Simulation summary

Crystal  Space group  System  expt.  Functional  Lattice thermal conductivity κL in the c direction at 300 K from the phonon BTE with the r2SCAN functional [W m-1 K-1]
Mg2Mo3O8  P63mc  temperature: 300  -  DFT (r2SCAN)  12.10
tetragonal HfSiO4  I4_1/amd  temperature: 300, grain: 20  thermal conductivity 13.3 W/(m K) (polycrystal, 97.6% dense, 303 K, laser flash and hot disk)  DFT (r2SCAN)  22.18
orthorhombic Be7SiN6  Pmm2  temperature: 300  -  DFT (r2SCAN)  35.78
trigonal Al6TeO12  P-31c  temperature: 300  -  DFT (r2SCAN)  19.39
tetragonal CdF2  P4_2/mnm  temperature: 300  CdF2 (Fm-3m): thermal conductivity 4.4 W/(m K) (300 K, steady-state longitudinal heat flow)  DFT (r2SCAN)  3.17
orthorhombic TaOBr2  Pmmn  temperature: 300  -  r2SCAN+rVV10  11.13
monoclinic PbSn2GeTe4  Cm  temperature: 300  -  r2SCAN+rVV10  1.00
rhombohedral Cu3Au3Nb2Se8  R3m  temperature: 300  -  DFT (r2SCAN)  0.67
orthorhombic Rb2Tl2PdSn2Te9  Fmmm  temperature: 300  -  r2SCAN+rVV10  0.63
tetragonal Be2SeS  P-4m2  temperature: 300  -  r2SCAN+rVV10  64.47
tetragonal In4Ga4GeSiTe8  P-4  temperature: 300  -  r2SCAN+rVV10  3.17
Tb2Pd2O7  Fd-3m  temperature: 300  -  DFT (r2SCAN)  11.56
ZnRh2Se4  Fd-3m  temperature: 300  -  DFT (r2SCAN)  14.00
monoclinic Hg2AsP3  Pc  temperature: 300  -  r2SCAN+rVV10  1.26
monoclinic Ga3AsS3  Cm  temperature: 300  -  r2SCAN+rVV10  13.45
hexagonal NaBeP  P-6m2  temperature: 300  -  r2SCAN+rVV10  6.22